Computed values

When Ba2Ag2PAs (#38) is calculated with r²SCAN, the lattice parameter along the a axis is 8.972 angstrom, the b-axis length is 4.568 angstrom, the unit-cell parameter c is 7.911 angstrom, the volumetric mass density is 6.108 g cm⁻³, the mean distance to the closest neighbouring atom is 2.905 angstrom and the mean Ba–neighbor distance (12 nearest neighbors) is 3.462 angstrom.
We ran HSE on InAlB2P4 (#25) and found that its lattice parameter along the a axis is 3.526 angstrom, its b-axis length is 7.059 angstrom, its unit-cell parameter c is 5.373 angstrom, its volumetric mass density is 3.568 g cm⁻³, its mean distance to the closest neighbouring atom is 2.141 angstrom and its shortest bond length from B to its first coordination sphere is 2.047 angstrom.
When SbF3 (Ama2) is measured, a = 7.26, b = 7.46, c = 4.95 Å (single crystal, single-crystal diffraction, on the paper's own axes). When SbF3 (orthorhombic, Ama2) at ambient pressure is measured, the density is 4.379 g/cm³ (294 K). We ran HSE06+D3 on SbF3 (#40) (at 0.5 gigapascals) and found that its lattice parameter along the a axis is 7.066 angstrom, its b-axis length is 7.360 angstrom, its volumetric mass density is 4.619 g cm⁻³, its mean distance to the closest neighbouring atom is 1.972 angstrom, its shortest bond length from F to its first coordination sphere is 1.970 angstrom and its longest center-to-vertex distance in the F coordination polyhedron is 1.974 angstrom.
When KCuH2 (#12) (uniaxially strained by +3% along [001]) is calculated with GGA-PBEsol, the lattice parameter along the a axis is 11.10 angstrom, the b-axis length is 4.615 angstrom, the unit-cell parameter c is 5.775 angstrom, the volumetric mass density is 2.744 g cm⁻³, the mean distance to the closest neighbouring atom is 2.001 angstrom and the shortest bond length from H to its first coordination sphere is 1.697 angstrom.
We ran r²SCAN on W2Ge3 (I4/mmm) and found that its lattice parameter along the a axis is 3.253 angstrom, its unit-cell parameter c is 14.30 angstrom, its volumetric mass density is 12.85 g cm⁻³ and its mean distance to the closest neighbouring atom is 2.679 angstrom.
In the lab, TiSi2 (Fddd) shows a = 4.8, b = 8.27, c = 8.55 Å (quoted from Rosenkranz and Frommeyer, on the paper's own axes) and a density of 4.13 g/cm³ (pycnometry). We ran r²SCAN on C54-TiSi2 and found that its lattice parameter along the a axis is 4.776 angstrom, its b-axis length is 8.225 angstrom, its unit-cell parameter c is 8.528 angstrom, its volumetric mass density is 4.125 g cm⁻³, its mean distance to the closest neighbouring atom is 2.529 angstrom and its shortest bond length from Si to its first coordination sphere is 2.519 angstrom.
Experiment gives WIr3 (P63/mmc) a = 5.496, c = 4.39 Å (diffraction). When D019 WIr3 is calculated with r²SCAN, the lattice parameter along the a axis is 5.510 angstrom, the unit-cell parameter c is 4.396 angstrom, the volumetric mass density is 21.86 g cm⁻³ and the mean distance to the closest neighbouring atom is 2.712 angstrom.
When TlInZnSiTe4 (#23) (uniaxially strained by +1% along [100]) is calculated with HSE, the lattice parameter along the a axis is 6.864 angstrom, the b-axis length is 8.485 angstrom, the unit-cell parameter c is 8.539 angstrom, the volumetric mass density is 6.165 g cm⁻³, the mean distance to the closest neighbouring atom is 2.778 angstrom and the shortest bond length from Zn to its first coordination sphere is 2.700 angstrom.
Experiment gives SrZrO3 (Pnma) a = 5.817, b = 8.205, c = 5.796 Å (quoted experiment, on the paper's own axes) and a density of 5.45 g/cm³. We ran r²SCAN on orthorhombic perovskite SrZrO3 (#62) and found that its lattice parameter along the a axis is 5.839 angstrom, its b-axis length is 8.209 angstrom, its unit-cell parameter c is 5.794 angstrom, its volumetric mass density is 5.425 g cm⁻³, its mean distance to the closest neighbouring atom is 2.184 angstrom and its shortest bond length from Sr to its first coordination sphere is 2.521 angstrom.
When Ba2Au3Ga (Pmm2) is calculated with GGA-PBEsol, the lattice parameter along the a axis is 4.291 angstrom, the b-axis length is 4.661 angstrom, the unit-cell parameter c is 8.095 angstrom, the volumetric mass density is 9.592 g cm⁻³ and the mean distance to the closest neighbouring atom is 2.879 angstrom.
When Ti2Pt2Ni2InAl (#115) (uniaxially strained by -0.5% along [001]) is calculated with r²SCAN, the lattice parameter along the a axis is 4.253 angstrom, the unit-cell parameter c is 6.481 angstrom, the volumetric mass density is 10.55 g cm⁻³, the mean distance to the closest neighbouring atom is 2.623 angstrom, the shortest bond length from Al to its first coordination sphere is 2.571 angstrom and the longest center-to-vertex distance in the Al coordination polyhedron is 2.594 angstrom.
In the lab, unstrained YNbO4 (fergusonite, tetragonal, I41/a) shows a density of 5.7 g/cm³ (natural mineral). In the lab, unstrained YNbO4 (fergusonite-(Y), scheelite type, I41/a) shows a = 5.16, c = 10.89 Å. When tetragonal YNbO4 (#88) (uniaxially strained by -0.75% along [001]) is calculated with r²SCAN, the lattice parameter along the a axis is 5.205 angstrom, the unit-cell parameter c is 10.90 angstrom, the volumetric mass density is 5.529 g cm⁻³, the mean distance to the closest neighbouring atom is 1.951 angstrom, the shortest bond length from O to its first coordination sphere is 1.874 angstrom and the longest center-to-vertex distance in the O coordination polyhedron is 1.874 angstrom.
We ran r²SCAN on Nb2Rh2In (#139) and found that its lattice parameter along the a axis is 3.224 angstrom, its unit-cell parameter c is 16.22 angstrom, its volumetric mass density is 9.978 g cm⁻³, its mean distance to the closest neighbouring atom is 2.720 angstrom and its mean Nb–neighbor distance (14 nearest neighbors) is 2.961 angstrom.
We ran HSE on MgPb3Sn2Te6 (#12) (at 8 gigapascals) and found that its lattice parameter along the a axis is 18.81 angstrom, its b-axis length is 4.301 angstrom, its unit-cell parameter c is 8.637 angstrom, its volumetric mass density is 8.076 g cm⁻³, its mean distance to the closest neighbouring atom is 2.983 angstrom and its shortest bond length from Mg to its first coordination sphere is 2.877 angstrom.
We ran HSE on Sr3Al2As3P (C2) and found that its lattice parameter along the a axis is 13.49 angstrom, its b-axis length is 10.40 angstrom, its unit-cell parameter c is 6.779 angstrom, its volumetric mass density is 3.999 g cm⁻³, its mean distance to the closest neighbouring atom is 2.644 angstrom and its angle β between the conventional lattice vectors a and c is 90.89 °.
When ZrPtPdIn (#216) is calculated with r²SCAN, the lattice parameter along the a axis is 6.593 angstrom, the volumetric mass density is 11.77 g cm⁻³ and the mean distance to the closest neighbouring atom is 2.855 angstrom.